{"formula": "AuLaO2", "sg": "P63/mmc", "xc": "r2SCAN+D4", "calculated lowest direct band-gap energy E_dir [eV]": 0.935}
{"formula": "Al₂BiSbO₈", "sg": "No. 71", "xc": "HSE06", "enthalpy of formation [eV atom⁻¹]": -1.9}
{"formula": "pyrite-type platinum diantimonide", "xc": "N12", "atomic volume [Å^3/atom]": 22, "experiment": "volume 22.28 Å³/atom (diffraction)"}
{"formula": "Sc₃GaO", "sg": "No. 221", "case": "on the lattice of Sc3FeO", "xc": "LDA", "density of states within about 0.2 eV of the Fermi energy [states/eV per atom]": 0.514}
{"formula": "Cs2InGaH4", "sg": "Amm2", "xc": "LDA", "calculated band-gap energy [eV]": 0.9}
{"formula": "CaIrSn", "sg": "No. 129", "case": "+3% biaxial strain in the (001) plane", "xc": "HSE06", "calculated band-gap energy [eV]": 0.0}
{"formula": "kesterite Ag₂ZnSiS₄", "case": "+0.8% uniaxial strain along [110]", "xc": "HSE06", "calculated lowest direct band-gap energy E_dir [eV]": 2.950, "E(ε) − E(0) [meV/atom]": 0.251, "uniaxial stress (+ tensile, − compressive) [GPa]": 0.479, "experiment": "unstrained Ag2ZnSiS4 (monoclinic, Pc): band gap 3.28 eV (direct)"}
{"formula": "Mg₂LaTaO₆", "sg": "No. 148", "xc": "GAM", "atomic volume [Å^3/atom]": 13}
{"formula": "BaAuGe₃", "sg": "No. 107", "case": "on the lattice of BaIrGe3", "xc": "HSE06", "calculated band-gap energy [eV]": 0.0}
{"formula": "CdAl₄P₄Te", "sg": "No. 160", "case": "-2% uniaxial strain along [11-20]", "xc": "r²SCAN", "E(ε) − E(0) [meV/atom]": 3.278, "uniaxial stress (+ tensile, − compressive) [GPa]": -2.329}
{"formula": "Hf₃TiN₄", "sg": "No. 123", "xc": "r²SCAN", "crystal density [g/cm³]": 11.88, "average nearest-neighbor distance [Å]": 2.190, "lattice parameter a [Å]": 3.161, "cell length c [Å]": 8.941, "Ti-site bond length averaged over the 6 nearest neighbours [Å]": 2.226}
{"formula": "K₄Pd₂Te₃Se", "sg": "No. 8", "xc": "HSE06", "calculated band-gap energy [eV]": 1.1}
{"formula": "SrRhSi₃", "sg": "No. 107", "xc": "r²SCAN", "crystal density [g/cm³]": 5.040, "average nearest-neighbor distance [Å]": 2.553, "lattice parameter a [Å]": 4.257, "cell length c [Å]": 9.991, "Rh-site bond length averaged over the 5 nearest neighbours [Å]": 2.398}
{"formula": "Sn₂Ge₅Si", "sg": "No. 156", "case": "+1.5% uniaxial strain along [0001]", "xc": "r²SCAN", "lowest q = 0 optical phonon frequency ν_opt (minus sign if imaginary) [cm^-1]": 44.70}
{"formula": "Sc2Cd", "sg": "P63/mmc", "xc": "PBEsol", "atomic volume [Å^3/atom]": 22}
{"formula": "Mg₂Sc₂Ag₃Zn", "sg": "No. 115", "xc": "r²SCAN", "atomic volume [Å^3/atom]": 19}
{"formula": "A15 vanadium-gallium", "sg": "No. 223", "case": "+1.8% shear strain between [110] and [001]", "xc": "r²SCAN", "lowest q = 0 optical phonon frequency ν_opt (minus sign if imaginary) [cm^-1]": 83.79}
{"formula": "NbIrSi2", "sg": "Pmc21", "xc": "PET-OMat-S (machine-learned potential)", "lowest q = 0 optical phonon frequency ν_opt (minus sign if imaginary) [cm^-1]": 75.88}
{"formula": "RbBeCl₃", "sg": "No. 36", "case": "+2.4% uniaxial strain along [001]", "xc": "PBEsol", "atomic volume [Å^3/atom]": 27}
{"formula": "CuPbAsO₄", "sg": "No. 2", "case": "+1.5% biaxial strain in the (001) plane, other dimensions held", "xc": "PBEsol", "remark": "without LO-TO splitting", "highest Γ-point phonon frequency [cm^-1]": 775}
{"formula": "Ir3In2Al", "sg": "P4/mmm", "xc": "HSE06", "atomic volume [Å^3/atom]": 16}
{"formula": "LiHgBiF6", "sg": "P3", "case": "+0.5% uniaxial strain along [0001]", "xc": "HISS", "calculated band-gap energy [eV]": 5.5}
{"formula": "CdAsO₂Cl", "sg": "No. 11", "xc": "PBEsol", "bulk modulus B0 [GPa]": 57}
{"formula": "Ga₂Al₅InN₈", "sg": "No. 6", "xc": "optB86b-vdW", "remark": "doubtful: it includes the strain energy of another functional's geometry", "formation energy referenced to the Pmn21 phases of GaAl₃N₄ and GaIn₃N₄ [meV/atom]": 22.54}
{"formula": "Cr₂AlGaS₆", "sg": "No. 8", "xc": "optB88-vdW+U", "calculated band-gap energy [eV]": 1.1}
{"formula": "CoPtB₂", "sg": "No. 38", "case": "on the lattice of CoNiB2", "xc": "MACE-MPA-0 (machine-learned potential)", "lowest q = 0 optical phonon frequency ν_opt (minus sign if imaginary) [cm^-1]": 163.7}
{"formula": "ReWSe₂Te₂", "sg": "No. 156", "xc": "SCAN", "remark": "doubtful: it includes the strain energy of another functional's geometry", "enthalpy of formation [eV atom⁻¹]": -0.1}
{"formula": "AuCuZn2", "sg": "Pmmn", "xc": "r²SCAN", "λ": 0.376, "electron mean free path at 300 K [nm]": 15.15}
{"formula": "Ti₄AsSiN₂", "sg": "No. 187", "case": "on the lattice of Ti4AuSiN2", "xc": "r²SCAN", "average nearest-neighbor distance [Å]": 2.257, "As-site bond length averaged over the 12 nearest neighbours [Å]": 2.842}
{"formula": "RbKS", "sg": "No. 129", "xc": "rMGGAC", "calculated lowest direct band-gap energy E_dir [eV]": 3.234}
{"formula": "Hf₃S₃Se₂Te", "sg": "No. 156", "xc": "r2SCAN+rVV10", "lowest q = 0 optical phonon frequency ν_opt (minus sign if imaginary) [cm^-1]": 17.95}
{"formula": "NiAs-type niobium monosulfide", "xc": "LAK", "atomic volume [Å^3/atom]": 16, "experiment": "volume 15.42 Å³/atom (diffraction)"}